Simulation summary

When SrGeTeO6 (P-31c) is calculated with r²SCAN, the linear pressure coefficient of E_g is 52.4 meV/GPa, the calculated band gap volume deformation potential is -5.37 eV, the calculated logarithmic volume derivative of the minimum direct bandgap is -5.57 eV and the bulk modulus is 102 GPa.
When trigonal F6 Pd1 Sr1 Zn1 (P312) is calculated with r²SCAN, the linear pressure coefficient of E_g is -3.7 meV/GPa, the calculated band gap volume deformation potential is 0.25 eV, the calculated logarithmic volume derivative of the minimum direct bandgap is -0.95 eV, the d ln μ/d ln V of the magnetic moment μ is 0.00 and the bulk modulus is 68.7 GPa.
We ran r2SCAN+U on orthorhombic O4 Sr1 V2 (Pmmn) and found that its linear pressure coefficient of E_g is -8.1 meV/GPa, its calculated band gap volume deformation potential is 1.03 eV, its calculated logarithmic volume derivative of the minimum direct bandgap is 0.99 eV, its d ln μ/d ln V of the magnetic moment μ is 0.27 and its bulk modulus is 126 GPa.
When orthorhombic Cs1 O4 P1 Zn1 (Pna21) is calculated with r²SCAN, the linear pressure coefficient of E_g is 77.6 meV/GPa, the calculated band gap volume deformation potential is -3.60 eV, the calculated logarithmic volume derivative of the minimum direct bandgap is -3.60 eV and the bulk modulus is 46.4 GPa.
When orthorhombic C2H6N4O4PRb (Fdd2) is calculated with r2SCAN+rVV10, the linear pressure coefficient of E_g is -11.6 meV/GPa, the calculated band gap volume deformation potential is 0.35 eV, the calculated logarithmic volume derivative of the minimum direct bandgap is 0.27 eV and the bulk modulus is 30.3 GPa.
When orthorhombic Ba1 Cr2 O4 (Pmmn) is calculated with r2SCAN+U, the linear pressure coefficient of E_g is 13.5 meV/GPa, the calculated band gap volume deformation potential is -1.73 eV, the calculated logarithmic volume derivative of the minimum direct bandgap is -1.78 eV, the d ln μ/d ln V of the magnetic moment μ is 0.21 and the bulk modulus is 128 GPa.
When orthorhombic Bi1 Cl1 Mn1 S2 (Pnma) is calculated with r²SCAN, the linear pressure coefficient of E_g is -0.3 meV/GPa, the calculated band gap volume deformation potential is 0.01 eV, the d ln μ/d ln V of the magnetic moment μ is 0.11 and the bulk modulus is 40.2 GPa.
We ran r²SCAN on orthorhombic Mg1 Na2 O4 Si1 (Pna21) and found that its linear pressure coefficient of E_g is 77.8 meV/GPa, its calculated band gap volume deformation potential is -5.92 eV, its calculated logarithmic volume derivative of the minimum direct bandgap is -5.59 eV and its bulk modulus is 76.1 GPa.
We ran r2SCAN+U on monoclinic F5 O1 V3 (C2/m) and found that its linear pressure coefficient of E_g is -7.9 meV/GPa, its calculated band gap volume deformation potential is 0.99 eV, its calculated logarithmic volume derivative of the minimum direct bandgap is 1.00 eV, its d ln μ/d ln V of the magnetic moment μ is 0.16 and its bulk modulus is 126 GPa.
We ran r²SCAN on Y3O2F5 (Pnma) and found that its linear pressure coefficient of E_g is 42.3 meV/GPa, its calculated band gap volume deformation potential is -4.59 eV, its calculated logarithmic volume derivative of the minimum direct bandgap is -4.59 eV and its bulk modulus is 108 GPa.
We ran r²SCAN on NaAuH2 (R-3m) and found that its linear pressure coefficient of E_g is -181 meV/GPa, its calculated band gap volume deformation potential is 3.75 eV, its calculated logarithmic volume derivative of the minimum direct bandgap is 3.76 eV and its bulk modulus is 20.8 GPa.
We ran r2SCAN+rVV10 on tetragonal Ca1 S2 Sr1 (P4/mmm) and found that its linear pressure coefficient of E_g is -37.6 meV/GPa, its calculated band gap volume deformation potential is 2.19 eV, its calculated logarithmic volume derivative of the minimum direct bandgap is 2.19 eV and its bulk modulus is 58.2 GPa.
When orthorhombic Br2 S2 (Aea2) is calculated with r2SCAN+rVV10, the linear pressure coefficient of E_g is -204 meV/GPa, the calculated band gap volume deformation potential is 2.04 eV, the calculated logarithmic volume derivative of the minimum direct bandgap is 1.31 eV and the bulk modulus is 10.0 GPa.
When rhombohedral Ge1 Mn2 O6 Zn1 (R3) is calculated with r2SCAN+U, the linear pressure coefficient of E_g is -8.8 meV/GPa, the calculated band gap volume deformation potential is 1.53 eV, the calculated logarithmic volume derivative of the minimum direct bandgap is 1.70 eV, the d ln μ/d ln V of the magnetic moment μ is 0.18 and the bulk modulus is 174 GPa.
Experiment gives La4Ni3O8 (I4/mmm) a bulk modulus of 134 GPa (synchrotron powder XRD in a diamond anvil cell). When La4Ni3O8 (I4/mmm) is calculated with r2SCAN+U, the linear pressure coefficient of E_g is 6.6 meV/GPa, the calculated band gap volume deformation potential is -0.92 eV, the calculated logarithmic volume derivative of the minimum direct bandgap is -1.25 eV, the d ln μ/d ln V of the magnetic moment μ is 0.18 and the bulk modulus is 140 GPa.
When orthorhombic B2 Bi2 O7 Zn1 (Pba2) is calculated with r²SCAN, the linear pressure coefficient of E_g is -8.2 meV/GPa, the calculated band gap volume deformation potential is 0.84 eV, the calculated logarithmic volume derivative of the minimum direct bandgap is 0.11 eV and the bulk modulus is 102 GPa.
When monoclinic Bi3 La1 S6 (P21/m) is calculated with r2SCAN+rVV10, the linear pressure coefficient of E_g is 14.5 meV/GPa, the calculated band gap volume deformation potential is -0.67 eV, the calculated logarithmic volume derivative of the minimum direct bandgap is -1.04 eV and the bulk modulus is 46.2 GPa.
We ran r²SCAN on orthorhombic As1 Ba1 F5 (Pbcm) and found that its linear pressure coefficient of E_g is 29.8 meV/GPa, its calculated band gap volume deformation potential is -0.78 eV, its calculated logarithmic volume derivative of the minimum direct bandgap is 0.09 eV and its bulk modulus is 26.1 GPa.
When vacancy-ordered double perovskite Cs2HfI6 is calculated with r2SCAN+rVV10, the linear pressure coefficient of E_g is -102 meV/GPa, the calculated band gap volume deformation potential is 1.42 eV, the calculated logarithmic volume derivative of the minimum direct bandgap is 1.49 eV and the bulk modulus is 13.9 GPa.
We ran r2SCAN+rVV10 on LaInSe2 (Amm2) and found that its linear pressure coefficient of E_g is -9.1 meV/GPa, its calculated band gap volume deformation potential is 0.58 eV, its calculated logarithmic volume derivative of the minimum direct bandgap is 0.16 eV and its bulk modulus is 63.2 GPa.
We ran r²SCAN on monoclinic B4 Ga8 O18 (Cm) and found that its linear pressure coefficient of E_g is 49.5 meV/GPa, its calculated band gap volume deformation potential is -6.88 eV, its calculated logarithmic volume derivative of the minimum direct bandgap is -7.02 eV and its bulk modulus is 139 GPa.
When MgH2 (Pbcn) is measured, the bulk modulus is 44 GPa (295 K). We ran r²SCAN on α-PbO2-type MgH2 and found that its linear pressure coefficient of E_g is 22.4 meV/GPa, its calculated band gap volume deformation potential is -1.14 eV, its calculated logarithmic volume derivative of the minimum direct bandgap is -0.16 eV and its bulk modulus is 51.0 GPa.
We ran r²SCAN on monoclinic Ge1 La2 S5 (P21/c) and found that its linear pressure coefficient of E_g is -23.8 meV/GPa, its calculated band gap volume deformation potential is 1.41 eV, its calculated logarithmic volume derivative of the minimum direct bandgap is 0.57 eV and its bulk modulus is 59.1 GPa.
When triclinic C9H12OS5 (P-1) is calculated with r2SCAN+rVV10, the linear pressure coefficient of E_g is -164 meV/GPa, the calculated band gap volume deformation potential is 1.93 eV, the calculated logarithmic volume derivative of the minimum direct bandgap is 1.41 eV and the bulk modulus is 11.8 GPa.
We ran r2SCAN+rVV10 on tetragonal Br4 S9 V4 (P4/nmm) and found that its linear pressure coefficient of E_g is 5.7 meV/GPa, its calculated band gap volume deformation potential is -0.10 eV, its calculated logarithmic volume derivative of the minimum direct bandgap is -0.10 eV, its d ln μ/d ln V of the magnetic moment μ is 0.38 and its bulk modulus is 16.9 GPa.
We ran r2SCAN+U on orthorhombic Mn2 O4 Sc1 (Imma) and found that its linear pressure coefficient of E_g is -8.5 meV/GPa, its calculated band gap volume deformation potential is 1.25 eV, its calculated logarithmic volume derivative of the minimum direct bandgap is 1.29 eV, its d ln μ/d ln V of the magnetic moment μ is 0.20 and its bulk modulus is 147 GPa.
When Ba2Fe7O18 (P-1) is calculated with r2SCAN+U, the linear pressure coefficient of E_g is 2.6 meV/GPa, the calculated band gap volume deformation potential is -0.32 eV, the calculated logarithmic volume derivative of the minimum direct bandgap is 0.28 eV, the d ln μ/d ln V of the magnetic moment μ is 0.56 and the bulk modulus is 121 GPa.
We ran r2SCAN+U+rVV10 on orthorhombic Co1 Cs2 I4 (Pnma) and found that its linear pressure coefficient of E_g is -118 meV/GPa, its calculated band gap volume deformation potential is 1.41 eV, its calculated logarithmic volume derivative of the minimum direct bandgap is 1.41 eV, its d ln μ/d ln V of the magnetic moment μ is 0.03 and its bulk modulus is 12.0 GPa.
When orthorhombic Na2 Pd1 Se2 (Cmc21) is calculated with r²SCAN, the linear pressure coefficient of E_g is 5.5 meV/GPa, the calculated band gap volume deformation potential is -0.19 eV, the calculated logarithmic volume derivative of the minimum direct bandgap is -0.60 eV and the bulk modulus is 34.7 GPa.
We ran r²SCAN on tetragonal Al1 Bi1 Ni2 Zr2 (I-42d) and found that its linear pressure coefficient of E_g is 6.8 meV/GPa, its calculated band gap volume deformation potential is -0.84 eV, its calculated logarithmic volume derivative of the minimum direct bandgap is -1.00 eV and its bulk modulus is 124 GPa.
When triclinic C24H14F12N4O8Rh2 (P-1) is calculated with r2SCAN+rVV10, the linear pressure coefficient of E_g is 25.2 meV/GPa, the calculated band gap volume deformation potential is -0.28 eV, the calculated logarithmic volume derivative of the minimum direct bandgap is -0.25 eV and the bulk modulus is 10.9 GPa.
When CaSeO4·2H2O (C2/c) is calculated with r2SCAN+rVV10, the linear pressure coefficient of E_g is -13.7 meV/GPa, the calculated band gap volume deformation potential is 0.61 eV, the calculated logarithmic volume derivative of the minimum direct bandgap is 0.63 eV and the bulk modulus is 44.8 GPa.